Computed values

PbTiF6 (Fm-3m) by vdW-DF-cx -> heat of formation -3.13 eV atom⁻¹
NbF2Cl2 (P2/c), under 4.5 GPa pressure by vdW-DF2 -> electronic density of states near the Fermi level (within about 0.2 eV) 1.123 states/eV per atom
CaO2 (Immm) by DFT (PBEsol) -> compression modulus 102 GPa
CdHgZn2Te2Se2 (Cm) by DFT (PBEsol) -> Voigt–Reuss–Hill shear modulus 18.48 GPa, Hill-averaged Young's modulus 49.40 GPa, highest Γ-point phonon frequency of the simulation cell 208.7 1/cm, ΔH_mix relative to CdHgZn2Te4 (Cm) and CdHgZn2Se4 (Cm) 11.83 meV atom⁻¹, isotropic Poisson ratio (VRH) 0.336, longitudinal wave velocity of the polycrystalline aggregate 3.441 km/s
BaNiS3 (P63/mmc) by PBEsol+DMFT -> largest screened d-shell local moment in the paramagnetic phase 0.000 μB, max. instantaneous d moment 1.040 μB
RbLiZnF6 (P312) by DFT (PBEsol) -> volume per atom 15.5 Å^3/atom
In2AlGaS4 (P1), using the In2AlGaSe4 cell parameters by DFT (PBEsol) (remark: without LO-TO splitting) -> top zone-centre optical mode 436 1/cm
KCuSe (P63/mmc) by r2SCAN meta-GGA -> volume per atom 24.1 Å^3/atom; vs experiment: volume = 24.06 Å³/atom (diffraction)